Simulation summary

Calculations on lanthanum hexaboride [#221] with r2SCAN meta-GGA yield a G (polycrystalline average) of 140 GPa, a Young's modulus (isotropic average) of 334 GPa, a ν$_{iso}$ of 0.192, an elastic constant C$_{11}$ of 493 GPa, an elastic constant C$_{12}$ of 24.6 GPa and an elastic constant C$_{13}$ of 24.6 GPa. Experiment gives it a Young's modulus of 400 GPa, a Poisson's ratio of 0.2, a C11 of 474 GPa (single crystal, 200 K, ultrasonic) and a C12 of 18 GPa (single crystal, 200 K, ultrasonic).
With rev-vdW-DF2, we obtain for rhombohedral vanadium sesquioxide a G (polycrystalline average) of 97.6 GPa, a Young's modulus (isotropic average) of 254 GPa, a ν$_{iso}$ of 0.302, an elastic constant C$_{11}$ of 304 GPa, an elastic constant C$_{12}$ of 133 GPa and an elastic constant C$_{13}$ of 180 GPa. Experiment gives it a shear modulus of 80.18 GPa (α-Al2O3 type (trigonal), single crystal, 273 K, Hill average, ultrasonic pulse), a Poisson's ratio of 0.294 (α-Al2O3 type (trigonal), single crystal, 298 K, Hill average, ultrasonic pulse), a C11 of 256 GPa (high-temperature metallic phase, 273 K), a C12 of 71.5 GPa (high-temperature metallic phase, 298 K) and a C13 of 148 GPa (trigonal, single crystal, 293 K, ultrasonic).
Calculations on bcc tantalum with vdW-DF3-opt2 yield a G (polycrystalline average) of 64.3 GPa, a Young's modulus (isotropic average) of 175 GPa, a ν$_{iso}$ of 0.358, an elastic constant C$_{11}$ of 278 GPa, an elastic constant C$_{12}$ of 169 GPa and an elastic constant C$_{13}$ of 169 GPa. Experimentally, it has a shear modulus of 68.65 GPa, a Young's modulus of 186 GPa (wire), a Poisson's ratio of 0.35 (bcc, soft annealed), a C11 of 262 GPa (single crystal, 298 K) and a C12 of 161 GPa (single crystal, 300 K).
Calculations on NiO [Fm-3m] with RPBE yield a G (polycrystalline average) of 71.2 GPa, a Young's modulus (isotropic average) of 188 GPa, a ν$_{iso}$ of 0.319, an elastic constant C$_{11}$ of 300 GPa, an elastic constant C$_{12}$ of 110 GPa and an elastic constant C$_{13}$ of 110 GPa. Experiment gives NiO (Fm-3m) a shear modulus of 84 GPa (298 K, fully dense), a Young's modulus of 231.9 GPa (single crystal, 298 K), a Poisson's ratio of 0.28 (single crystal, 298 K), a C11 of 334 GPa (read from graph) and a C12 of 125 GPa.
Calculations on half-Heusler TiCoSb [F-43m] with r2SCAN0 yield a G (polycrystalline average) of 76.6 GPa, a Young's modulus (isotropic average) of 169 GPa, a ν$_{iso}$ of 0.107, an elastic constant C$_{11}$ of 185 GPa, an elastic constant C$_{12}$ of 15.3 GPa and an elastic constant C$_{13}$ of 15.3 GPa. As measured, TiCoSb (F-43m) has a Young's modulus of 196 GPa (half-Heusler, polycrystal, spark plasma sintered, PEM).
With AM05, we obtain for niobium triselenide [#11] a G (polycrystalline average) of 12.3 GPa, a Young's modulus (isotropic average) of 29.6 GPa, a ν$_{iso}$ of 0.200, an elastic constant C$_{11}$ of 4.5 GPa, an elastic constant C$_{12}$ of 2.8 GPa and an elastic constant C$_{13}$ of 9.1 GPa. In experiments on NbSe3 (P21/m), the Young's modulus is 250 GPa (298 K, along chain axis, vibrating reed).
With r2SCAN+D3, we obtain for L12 Zr$_3$Al a G (polycrystalline average) of 61.4 GPa, a Young's modulus (isotropic average) of 154 GPa, a ν$_{iso}$ of 0.256, an elastic constant C$_{11}$ of 158 GPa, an elastic constant C$_{12}$ of 79.1 GPa and an elastic constant C$_{13}$ of 79.1 GPa. In experiments on it, the Young's modulus is 135 GPa (L1_2).
Calculations on monoclinic CuMnO$_2$ with optB86b-vdW yield a G (polycrystalline average) of 40.6 GPa, a Young's modulus (isotropic average) of 109 GPa, a ν$_{iso}$ of 0.345, an elastic constant C$_{11}$ of 114 GPa, an elastic constant C$_{12}$ of 54.3 GPa and an elastic constant C$_{13}$ of 85.6 GPa.